First-principles data

Hf2Nb2C3 (space group #12) was studied in DFT-r2SCAN, where its volume equals 13.4 Å³/atom.

Experimentally, Al2SiO4F2 (Pnma) has a volume of 9.60 Å³/atom (diffraction). Within DFT-HSE06, topaz (Al2SiO4F2) is found to have a volume of 9.6 Å³/atom.

Within DFT-r2SCAN, KZn2(BO3)Cl2 (space group #155) is found to have a volume of 20.7 Å³/atom.

Within DFT-r2SCAN, SrNiN (space group #62) is found to have a volume of 17.4 Å³/atom.

Experiment gives Na2PtO2 (Immm) a volume of 13.71 Å³/atom (diffraction). Na2PtO2 (space group #71) was studied in DFT-r2SCAN, where its volume equals 13.5 Å³/atom.

Experiment gives Zn2Te3O8 (C2/c) a volume of 14.82 Å³/atom (diffraction). Within DFT-r2SCAN, zincospiroffite (Zn2Te3O8) is found to have a volume of 14.8 Å³/atom.

Within DFT-r2SCAN, HfFeGe (space group P-62m) is found to have a volume of 15.6 Å³/atom.

Experiment gives BaAg2GeS4 (I-42m) a volume of 23.36 Å³/atom (diffraction). BaAg2GeS4 (space group #23) (spin-paired calculation) was studied in DFT-r2SCAN, where its volume equals 23.9 Å³/atom.